First-principles data

With LAK, we obtain for WC-type NbN (space group P-6m2) a mean atomic volume of 11.2 A^3/atom. Measurements on NbN (P-6m2) find a volume of 10.44 Å³/atom (diffraction).